Computed values

Task: estimate the DFT-PBE result for Fe4Co3 (space group R3) (at 10 GPa).
Answer: net spin moment 2.07 Bohr magnetons per atom

Task: estimate the DFT-PBEsol result for alpha-caesium lead iodide.
Answer: Voigt–Reuss–Hill shear modulus 7.47 GPa, aggregate Young's modulus Y (VRH) 19.61 GPa, elastic stiffness c11 43.68 GPa, elastic stiffness c12 4.27 GPa and elastic stiffness c44 3.37 GPa

Task: estimate the MEAM (force field) result for Co1 Cu3 (space group Cmmm).
Answer: Voigt–Reuss–Hill shear modulus 59.66 GPa, aggregate Young's modulus Y (VRH) 159.8 GPa, VRH Poisson's ratio 0.340, longitudinal wave velocity of the polycrystalline aggregate 5.279 km s⁻¹, vt (polycrystal) 2.602 km s⁻¹ and Debye characteristic temperature from elastic data 382.5 K

Q: What does rev-vdW-DF2 give for ordered InGa₀.₅Al₁.₅PN₂ (space group P1) (+3.6% equibiaxial strain in (001), other strain components zero)?
A: The electron effective mass m* is 0.12 m0.

Task: estimate the DFT-PBE result for Cd1 In2 Mg2 O8 Si1 (space group Cm) (-0.8% (001) biaxial strain).
Answer: mean atomic volume 12.3 A^3/atom

Task: estimate the DFT-PBEsol result for ordered Ba₀.₅Sr₀.₅Hf₀.₅Ti₀.₅O₃ (space group Pmmm) (+2% equibiaxial strain in (100), other strain components zero).
Answer: electron effective mass m* 0.66 m0

Q: What does DFT-PBEsol give for Al2 In1 Sb3 (space group P3m1)?
A: The mean atomic volume is 31.0 A^3/atom.

Task: estimate the DFT (LDA) result for Co1 Ge1 Ni1 Si1 (space group Pmn2₁) (-1.2% axial strain in the [010] direction).
Answer: density of states within about 0.2 eV of the Fermi energy 0.343 states/eV per atom, strain energy 0.540 meV/atom and uniaxial stress (tension positive) -1.242 GPa

Q: What does DFT-PBE give for tetragonal strontium dicarbide (-1.5% axial strain in the [110] direction)?
A: The unit-cell parameter a is 4.094 Å, the unit cell dimension c is 6.814 Å, the density is 3.248 g cm⁻³, the mean distance to the closest neighbouring atom is 1.766 Å, the minimum first-shell distance around C is 1.262 Å and the maximum first-shell C–neighbour separation r_max is 1.262 Å.
Experimentally, unstrained SrC2 (I4/mmm) has a = 4.114, c = 6.766 Å (powder, diffraction) and a density of 3.19 g/cm³ (pycnometry).

Task: estimate the PET-MAD-S 1.6 (machine-learned potential) result for ordered In₀.₈Ga₀.₂Sb₀.₄As₀.₆ (space group R3m).
Answer: Voigt–Reuss–Hill shear modulus 24.01 GPa, aggregate Young's modulus Y (VRH) 62.12 GPa, elastic stiffness c11 82.83 GPa, elastic stiffness c12 33.42 GPa, elastic stiffness c13 29.71 GPa and elastic stiffness c33 101.1 GPa

Task: estimate the DFT-r2SCAN result for C3 Nb1 Ta2 (space group P-3m1).
Answer: density of states within about 0.2 eV of the Fermi energy 0.311 states/eV per atom, Voigt–Reuss–Hill shear modulus 226.0 GPa, aggregate Young's modulus Y (VRH) 551.7 GPa, elastic stiffness c11 620.1 GPa, elastic stiffness c12 167.1 GPa and elastic stiffness c13 202.1 GPa

Task: estimate the DFT-PBE result for ZrWN2 (space group P-6m2).
Answer: mean atomic volume 11.3 A^3/atom

Q: What does PBE+U give for Ba2FeTl2O6 (space group I4/mmm)?
A: The formation energy from the elements is -1.89 eV/atom.

Task: estimate the PET-OMAD-S+D3(BJ) (machine-learned potential) result for Al1 B5 N3 P3 (space group Cm).
Answer: bulk modulus 113 GPa

Q: What does GFN1-xTB (tight binding) give for Al3 As2 P1 (space group I-4m2)?
A: The minimum optical phonon frequency ω_min at the Γ point (imaginary modes negative) is 62.27 1/cm.

Task: estimate the PET-OMAD-S+D3(BJ) (machine-learned potential) result for Ge1 N4 Si2 (space group P2₁/m) (+2% strain along [010], no Poisson relaxation).
Answer: minimum optical phonon frequency ω_min at the Γ point (imaginary modes negative) 130.3 1/cm

Task: estimate the GLLB-SC result for ordered Hf₀.₅Zr₀.₅O₂ (space group Pc) (-1.6% (001) biaxial strain).
Answer: electron effective mass m* 2.04 m0

Q: What does DFT-PBE give for CsAgF₃ perovskite (space group I4/mcm)?
A: The density of states within about 0.2 eV of the Fermi energy is 0.225 states/eV per atom.

Q: What does DFT-PBEsol give for RuMo2 (space group P-3m1)?
A: The theoretical bandgap energy is 0.00 eV.

Q: What does PET-MAD-S 1.6 (machine-learned potential) give for rock-salt SnP (space group Fm-3m) (remark: without LO-TO splitting)?
A: The highest phonon wavenumber at q = 0 (without LO–TO splitting) is 69 1/cm.

Q: What does PET-MAD-S 1.6 (machine-learned potential) give for Ni2 Pt1 Ru1 Si4 (space group Pm) (+3% strain along [100], no Poisson relaxation)?
A: The strain energy is 10.05 meV/atom and the uniaxial stress (tension positive) is 7.767 GPa.

Task: estimate the DFT-PBEsol result for W (space group Im-3m) (-0.5% biaxial strain in the (110) plane).
Answer: density of states within about 0.2 eV of the Fermi energy 0.451 states/eV per atom, average Fermi velocity 8.281 10⁵ m/s, strain energy 1.326 meV/atom and average in-plane normal stress (+ tensile, − compressive) -2.788 GPa

Q: What does PBE+D3(BJ) give for MoSTe (space group R3m) (at 1 GPa)?
A: The electron effective mass m* is 0.55 m0.

Q: What does DFT-PBEsol give for Ge5 Si7 (space group Cm) (-1% (001) biaxial strain)?
A: The maximum first-shell Ge–neighbour separation r_max is 2.447 Å.